orthorhombic Li₂AgAs [No. 63] / DFT (PBE) (remark: without LO-TO splitting) / highest Γ-point phonon frequency: 374 1/cm
monoclinic Ga₃AlO₆ [No. 8], uniaxial strain ∥ [001]: +1.5% / DFT (PBE) / calculated minimum direct energy gap: 2.457 eV; vs lab value: Al0.5Ga1.5O3 (alloy, monoclinic beta, C2/m): band gap = 5.15 eV (film, XPS energy loss onset)
MgCdZnO3 [P3m1] / DFT (PBE) / electron band mass: 0.20 m₀
Ba2ZnN2 [I4/mmm], -3% biaxial strain in the (100) plane, other dimensions held / DFT (LDA) (remark: without LO-TO splitting) / highest Γ-point phonon frequency: 692 1/cm
monoclinic MgHgZn₂O₄ [No. 6] / MACE-MPA-0 (machine-learned potential) / formation enthalpy: -1.53 eV per atom
double perovskite Ba₂ZnMoO₆ / DFT (PBEsol) (remark: without LO-TO splitting) / highest Γ-point phonon frequency: 777 1/cm; vs lab value: highest zone-centre phonon = 785 cm⁻¹ (powder, Raman)
cubic Fe₃Al [No. 221], pressurized to 12 GPa / MACE-MPA-0 (machine-learned potential) / atomic volume: 11.2 Å³ per atom
trigonal HfZrNbN₃ [No. 164], uniaxial strain ∥ [11-20]: -1% / PET-OMAD-S (machine-learned potential) / total energy per atom referenced to zero strain: 1.029 meV/atom / tension-positive uniaxial stress: -2.923 GPa
monoclinic H₂CdSiO₄ [No. 6] / mBJ / electron band mass: 0.41 m₀
monoclinic HfWSe₂Te₂ [No. 10] / DFT (PBEsol) (remark: doubtful: it relaxed to a cell whose proportions differ from the given one's by over 8%) / atomic volume: 23.9 Å³ per atom
bcc W / GFN1-xTB (tight binding) / polycrystalline P-wave velocity: 5.131 km s⁻¹ / S-wave velocity of the polycrystalline material: 2.799 km s⁻¹ / θD from the mean sound velocity: 360.8 K; vs lab value: longitudinal speed of sound = 5.22 km/s (ultrasonic), transverse speed of sound = 2870 m/s (bcc), Debye temperature = 315 K (average value)
tetragonal Ba₂HfRuO₆ [No. 123], biaxially strained by +0.8% in the (001) plane / DFT (r2SCAN) (remark: not the ground state) / total magnetic moment per atom: 0.22 μB/atom
Fe2CuNi [P3m1] / DFT (PBE) / density ρ: 8.336 g cm⁻³ / mean nearest-neighbor separation: 2.506 angstrom / cell length a: 2.521 angstrom / unit cell dimension c: 8.465 angstrom / average distance from the Cu site to its 12 nearest neighbors: 2.551 angstrom
trigonal Mo₄Cr₄CN₇ [No. 156], biaxially strained by +1% in the (0001) plane / DFT (PBE) (remark: doubtful) / strain perpendicular to the (0001) plane: -0.504 %
orthorhombic HfNb₂TiO₈ [No. 35], biaxially strained by +4.5% in the (010) plane / DFT (PBEsol) / total magnetic moment per atom: 0.17 μB/atom
rhombohedral CrTiC₂ [No. 166] / DFT (PBE) (remark: doubtful) / formation enthalpy: -0.40 eV per atom
Mn2AuZn [P4/mmm], +2% uniaxial strain along [110] / DFT (PBEsol) / atomic volume: 14.4 Å³ per atom
V6AlIn [Pm-3] / DFT (PBEsol) / total magnetic moment per atom: 0.26 μB/atom
monoclinic SnZnO₂ [No. 12] / rev-vdW-DF2 / atomic volume: 15.4 Å³ per atom
full-Heusler NbFe2Al [Fm-3m], +0.75% biaxial strain in the (001) plane / DFT (PBEsol) / lowest Γ-point phonon frequency excluding acoustic modes (imaginary reported as negative): 228.7 1/cm
trigonal GaBiO₄ [No. 152], biaxially strained by +3% in the (0001) plane / DFT (r2SCAN) (remark: doubtful) / directionally averaged hole effective mass (harmonic mean): 5.380 m₀
trigonal InAlN₂ [No. 156], pressurized to 15 GPa / PET-MAD-S 1.6 (machine-learned potential) / atomic volume: 11.9 Å³ per atom
monoclinic RuCo₂NiSi₈ [No. 12], biaxially strained by -0.5% in the (010) plane / GFN1-xTB (tight binding) / total energy per atom referenced to zero strain: 0.310 meV/atom / average in-plane normal stress (+ tensile, − compressive): -0.796 GPa
MoW₃Se₈, 2D sheet / HSE06@PBE / calculated band gap: 1.96 eV